## Nb2Co3Si (space group P63/mmc)
PBEsol results
elastic stiffness c44: 96.51 GPa
ν<sub>VRH</sub>: 0.285
longitudinal wave speed c<sub>L</sub> in a polycrystal: 6.948 km s⁻¹
transverse wave speed c<sub>T</sub> in a polycrystalline solid: 3.808 km s⁻¹
θ<sub>D</sub> from elastic constants: 545.9 K

## AgAuS (space group P1, #1), P1 configuration, 62% heteroatomic pairs
optB88-vdW results
remark: doubtful: it includes the strain energy of another functional's geometry
relative energy E<sub>rel</sub> (reference: P21/m ordering): -19.44 meV atom⁻¹

## Sn2Mg2SSe3 (space group P3m1)
GW (G₀W₀@HSE06) results
calculated min. direct gap: 2.247 eV

## MnNiV<sub>2</sub>O<sub>7</sub> (space group C2, #5)
r2SCAN results
remark: not the ground state
V/N: 12.0 Å^3/atom

## γ-MnS (space group P6<sub>3</sub>mc, #186), at p = 4.5 GPa
mBEEF results
remark: not the ground state
maximum spin magnetic moment on a single atom: 4.456 μB
experimental value: MnS (wurtzite, P63mc) at ambient pressure: ordered moment = 5 μB (for Mn)

## W<sub>2</sub>Ni<sub>2</sub>AgAu (space group Imma, #74)
MACE-MPA-0 (machine-learned potential) results
remark: without LO-TO splitting
highest phonon wavenumber at q = 0 (without LO–TO splitting): 210 cm^-1

## Bi<sub>2</sub>SbS<sub>2</sub> (space group C2/m, #12), biaxially strained by +1.5% in the (001) plane
HSE06 results
V/N: 29.2 Å^3/atom

## MnFe<sub>3</sub>Al<sub>4</sub> (space group P4/mmm, #123)
HSE06 results
remark: doubtful: it relaxed to a cell whose proportions differ from the given one's by over 8%
DOS within ~0.2 eV of E<sub>F</sub>: 0.290 states/eV per atom
near-E<sub>F</sub> spin polarization: -49.57 %
maximum spin magnetic moment on a single atom: 3.946 μB

## Mg<sub>2</sub>SiO<sub>4</sub> (space group P-3m1, #164)
HSE06 results
calculated min. direct gap: 6.673 eV
reciprocal of the direction-averaged inverse hole effective mass: 3.425 m_0
experimental value: Mg2SiO4 (forsterite, Pnma): band gap = 8.8 eV (298 K, approximate value)

## Pd<sub>2</sub>Co<sub>8</sub>Ni (space group C2/m, #12)
PET-OMat-S (machine-learned potential) results
wavenumber of the lowest-lying optical phonon at the Brillouin zone centre (negative if imaginary): 117.4 cm^-1

## CoBi2O6 (space group P-31m)
PBEsol+DMFT results
maximum long-time d-shell magnetic moment in the paramagnetic phase: 2.820 μB
maximum equal-time d-shell moment: 2.863 μB

## MnB<sub>2</sub> (space group P6/mmm, #191), +2.4% strain applied along the [0001] axis
LDA results
V/N: 7.3 Å^3/atom
experimental value: unstrained MnB2 (P6/mmm): volume = 7.92 Å³/atom (diffraction)

## Hf<sub>4</sub>BO<sub>3</sub> (space group Pm-3m, #221)
SevenNet-0 (machine-learned potential) results
wavenumber of the lowest-lying optical phonon at the Brillouin zone centre (negative if imaginary): -160.7 cm^-1

## Hf<sub>2</sub>S<sub>3</sub> (space group C2/m, #12)
HSE06 results
calculated bandgap: 0.00 eV

## theta-Al<sub>2</sub>Cu (space group I4/mcm, #140), biaxially strained by +1.2% in the (100) plane
PBEsol results
V/N: 14.7 Å^3/atom
experimental value: unstrained Al2Cu (I4/mcm): volume = 14.96 Å³/atom (diffraction)

## VInSbF<sub>6</sub> (space group P3, #143), spiral magnetic structure, 120° turn angle
PBEsol results
maximum spin magnetic moment on a single atom: 2.121 μB
energy with respect to the calculation started from parallel spins: -0.137 meV per V atom